DFT-r2SCAN run on KSc2F7 (No. 65) finished: cell volume per atom = 13.9 Å³/atom
DFT-r2SCAN run on LuIrAs (No. 189) finished: cell volume per atom = 17.4 Å³/atom
DFT-PBE run on Ba7Au5P6 (No. 156), without spin polarization finished: cell volume per atom = 29.8 Å³/atom
r2SCAN+rVV10 run on Pb3H2S3Br2 (Cm) finished: cell volume per atom = 25.9 Å³/atom
DFT-PBE run on V2WMo6Zn (No. 166) finished: cell volume per atom = 15.2 Å³/atom
DFT-HSE06 run on HgZnGeS4 (No. 112) finished: cell volume per atom = 23.7 Å³/atom
r2SCAN+rVV10 run on Ag2In2GeSe6 (No. 9) finished: cell volume per atom = 26.1 Å³/atom; vs expt.: volume 25.76 Å³/atom (diffraction)
DFT-r2SCAN run on Na5Sc3Mo2O10 (C2/m) finished: cell volume per atom = 11.4 Å³/atom
r2SCAN+D4 run on PH4Cl3 (Cmc21) finished: cell volume per atom = 16.3 Å³/atom
DFT-r2SCAN run on Li2AgLuCl6 (No. 163) finished: cell volume per atom = 22.5 Å³/atom
DFT-PBE run on La7Pt8Bi3 (No. 191) finished: cell volume per atom = 25.4 Å³/atom
DFT-r2SCAN run on HfTiMn2Al2 (No. 44) finished: cell volume per atom = 16.0 Å³/atom
r2SCAN+U run on monoclinic titanium(II) oxide, without spin polarization finished: cell volume per atom = 10.8 Å³/atom; vs expt.: TiO (C2/m): volume 10.80 Å³/atom (diffraction)
r2SCAN+rVV10 run on InNbS2 (No. 187) finished: cell volume per atom = 19.7 Å³/atom
DFT-r2SCAN run on rock-salt ytterbium(II) oxide finished: cell volume per atom = 13.6 Å³/atom; vs expt.: volume 14.35 Å³/atom (diffraction)
DFT-PBE run on Li3MgIr2Sb2 (No. 122) finished: cell volume per atom = 16.0 Å³/atom
r2SCAN+rVV10 run on CrMoO4F4 (No. 38) finished: cell volume per atom = 12.5 Å³/atom
DFT-r2SCAN run on α-eucryptite (LiAlSiO4) (No. 146) finished: cell volume per atom = 11.2 Å³/atom; vs expt.: volume 11.38 Å³/atom (diffraction)
DFT-PBE run on SiC (carborundum) (No. 36) finished: cell volume per atom = 10.7 Å³/atom; vs expt.: SiC (R3m): volume 10.33 Å³/atom (diffraction)
DFT-r2SCAN run on Cd3In (No. 221) finished: cell volume per atom = 22.7 Å³/atom
DFT-r2SCAN run on BaPbTi2O6 (No. 99) finished: cell volume per atom = 12.7 Å³/atom
DFT-r2SCAN run on Ag3VO4 (I-42m) finished: cell volume per atom = 15.2 Å³/atom; vs expt.: Ag3VO4 (C2/c): volume 14.58 Å³/atom (100 K, diffraction)
DFT-r2SCAN run on MgNbF6 (Fm-3m) finished: cell volume per atom = 15.5 Å³/atom
DFT-r2SCAN run on Cs2LiLuF6 (Fm-3m) finished: cell volume per atom = 16.8 Å³/atom
r2SCAN+rVV10 run on K2NaSc3Zr2O10 (No. 8) finished: cell volume per atom = 14.9 Å³/atom
DFT-r2SCAN run on CaRuP (No. 129) finished: cell volume per atom = 18.5 Å³/atom
DFT-PBE run on K2NiAs2 (Cmcm) finished: cell volume per atom = 28.4 Å³/atom; vs expt.: volume 26.32 Å³/atom (diffraction)
DFT-r2SCAN run on CaRhF7 (P-1) finished: cell volume per atom = 13.6 Å³/atom
DFT-r2SCAN run on LaNi3CuAl (No. 10) finished: cell volume per atom = 15.0 Å³/atom
DFT-r2SCAN run on AgCd (No. 148) finished: cell volume per atom = 20.0 Å³/atom; vs expt.: AgCd (Pm-3m): volume 18.46 Å³/atom (diffraction)
DFT-PBE run on Ti2ON (No. 141) finished: cell volume per atom = 9.8 Å³/atom
r2SCAN+D4 run on P4S6 (P21/m) finished: cell volume per atom = 23.9 Å³/atom